Calculated properties

[DFT (PBEsol)] ZrHf2N4 (R3m): theoretical band gap E_g = 0.7 eV
[MACE-MPA-0 (machine-learned potential)] Ga2AlP2Sb (P3m1): arithmetic mean of the Voigt and Reuss shear moduli = 32.38 GPa, isotropic Young's modulus in the Voigt–Reuss–Hill (VRH) scheme = 83.68 GPa, stiffness matrix element C11 = 110.2 GPa, stiffness matrix element C12 = 44.01 GPa, stiffness matrix element C13 = 40.60 GPa, stiffness matrix element C33 = 135.4 GPa
[DFT (PBE)] AgCuAl2 (P-6m2), -1.5% biaxial strain in the (0001) plane (remark: doubtful): elastic strain energy = 4.541 meV/atom
[PET-OMAD-S (machine-learned potential)] MgZn2 (C2/c, monoclinic): enthalpy of formation = 0.0 eV/atom [observed: MgZn2 (MgZn2 type (C14), P63/mmc): formation enthalpy = -32.7 kJ/mol (298 K)]
[DFT-LDA] N3NbTi2 (C2/m, monoclinic), C2/m site ordering, fraction of unlike pairs = 50%: length of lattice vector a = 15.58 Å, lattice parameter b = 2.999 Å, c lattice constant = 5.197 Å, ρ_calc = 6.685 g/cm³, mean nearest-neighbour distance = 2.098 Å, lattice angle β of the conventional cell = 109.4 deg
[DFT (PBEsol)] Ga2GeO7Si (Cm, monoclinic): average distance from the Ga site to its 6 nearest neighbors = 2.030 Å
[DFT (PBEsol)] α-cadmium orthotellurate, -3% equibiaxial strain in (010): length of lattice vector a = 5.351 Å, lattice parameter b = 5.829 Å, c lattice constant = 9.478 Å, ρ_calc = 7.629 g/cm³, mean nearest-neighbour distance = 2.027 Å, shortest bond length from O to its first coordination sphere = 1.924 Å [observed: Cd3TeO6 (P21/c): a = 5.499, b = 5.639 Å (X-ray diffraction, on the paper's own axes)]
[DFT (PBE)] WVO4 (P21/c): magnetic moment per atom = 0.4 μB per atom
[HSE06 hybrid DFT] As3Ga7Sb4 (Cm, monoclinic), constrained to the In7As3Sb4 lattice: theoretical band gap E_g = 0.0 eV
[r2SCAN meta-GGA] Au2MgPbSn2 (R3m, rhombohedral): enthalpy of formation = -0.3 eV/atom
[DFT-LDA] S2Se2SnZr (Cm, monoclinic), +2.4% equibiaxial strain in (100): volume per atom = 24 Å3/atom
[DFT (PBE)] Ni3Pd (Fm-3m, cubic), at 4 gigapascals: length of lattice vector a = 5.762 Å, ρ_calc = 9.806 g/cm³, mean nearest-neighbour distance = 2.495 Å, shortest bond length from Pd to its first coordination sphere = 2.495 Å, longest center-to-vertex distance in the Pd coordination polyhedron = 2.495 Å, relative volume variation = -2.119 %
[DFT (PBEsol)] MnZn6 (Cmmm, orthorhombic): magnetic moment per atom = 0.4 μB per atom
[HSEsol] barium indium tantalate (P4/mmm, tetragonal): theoretical E_g (direct) = 3.333 eV
[DFT (PBEsol)] HfSi4Ti2Zr (Pm, monoclinic), +2.25% equibiaxial strain in (010): theoretical band gap E_g = 0.0 eV
[DFT (PBE)] 4H-germanium: volume per atom = 25 Å3/atom [observed: Ge (Fd-3m): volume = 22.64 Å³/atom (298 K, diffraction)]